First-principles data

Q: What does r2SCAN+rVV10 give for orthorhombic Zr₃AlO in Cmcm?
A: The formation enthalpy is -1.45 eV atom⁻¹.

Q: What does r2SCAN+rVV10 give for monoclinic Rh₂InAs in P2₁?
A: The formation enthalpy is -0.43 eV atom⁻¹.

Q: What does r2SCAN+U give for lepidocrocite (iron(III) oxyhydroxide) in Cmc2₁?
A: The formation enthalpy is -1.46 eV atom⁻¹.
Measurements on it find a formation enthalpy of -549.6 kJ/mol, or -1.424 eV per atom (at 298 K, by acid-solution calorimetry).

Q: What does DFT-r2SCAN give for Sr2Ru3O10 in C2?
A: The formation enthalpy is -1.66 eV atom⁻¹.

Q: What does r2SCAN+U+rVV10 give for trigonal TlMn₂Cl₆ in P-31m?
A: The formation enthalpy is -1.37 eV atom⁻¹.

Q: What does r2SCAN+rVV10 give for tetragonal CaHfPt in P4/nmm?
A: The formation enthalpy is -0.79 eV atom⁻¹.

Task: estimate the DFT-r2SCAN result for tetragonal Ba₃In₂O₅F₂ in I4/mmm.
Answer: formation enthalpy -2.79 eV atom⁻¹

Task: estimate the DFT-r2SCAN result for orthorhombic CaGaO(BO₃) in Ccc2.
Answer: formation enthalpy -2.70 eV atom⁻¹

Task: estimate the r2SCAN+U result for tetragonal iron(III) oxyfluoride (FeOF) in P4₂/m.
Answer: formation enthalpy -2.12 eV atom⁻¹

Q: What does DFT-r2SCAN give for orthorhombic Ag₆ZnIn₂ in Cmcm?
A: The formation enthalpy is -0.03 eV atom⁻¹.

Task: estimate the DFT-r2SCAN result for orthorhombic HoFeC₂ in Amm2.
Answer: formation enthalpy -0.31 eV atom⁻¹

Task: estimate the DFT-r2SCAN result for hexagonal Y₃Sc₂Ge₃ in P6₃/mcm.
Answer: formation enthalpy -0.92 eV atom⁻¹

Q: What does DFT-r2SCAN give for orthorhombic nickel monogermanide in Pnma?
A: The formation enthalpy is -0.26 eV atom⁻¹.

Task: estimate the DFT-PBEsol result for tetragonal Hf₂CoIn in P4/mmm.
Answer: formation enthalpy -0.27 eV atom⁻¹

Q: What does r2SCAN+rVV10 give for CrOF in Pmmn?
A: The formation enthalpy is -2.73 eV atom⁻¹.

Q: What does DFT-r2SCAN give for orthorhombic Sr₇In₃O₂ in Cmmm?
A: The formation enthalpy is -1.31 eV atom⁻¹.

Task: estimate the DFT-r2SCAN result for tetragonal Tm₂Mn₃Ge₅ in P4/mnc.
Answer: formation enthalpy -0.47 eV atom⁻¹

Q: What does r2SCAN+rVV10 give for SrMg2As2 in P-3m1?
A: The formation enthalpy is -1.16 eV atom⁻¹.

Q: What does r2SCAN+rVV10 give for rhombohedral BiSbTeSe₂ in R3m?
A: The formation enthalpy is -0.32 eV atom⁻¹.

Q: What does DFT-r2SCAN give for Heusler Ni₂MnIn?
A: The formation enthalpy is -0.20 eV atom⁻¹.
When it is measured, the formation enthalpy is -98 kJ/mol (give or take 0.021, by direct reaction calorimetry).

Task: estimate the DFT-r2SCAN result for rhombohedral DyAgO₂ in R-3m.
Answer: formation enthalpy -2.50 eV atom⁻¹

Q: What does DFT-r2SCAN give for orthorhombic Tb₃Ni₂Ga₉ in Immm?
A: The formation enthalpy is -0.63 eV atom⁻¹.

Q: What does rev-vdW-DF2 give for monoclinic LaCF in C2/m?
A: The formation enthalpy is -2.09 eV atom⁻¹.

Task: estimate the DFT-r2SCAN result for AgGaGe2Se6 in Cc.
Answer: formation enthalpy -0.40 eV atom⁻¹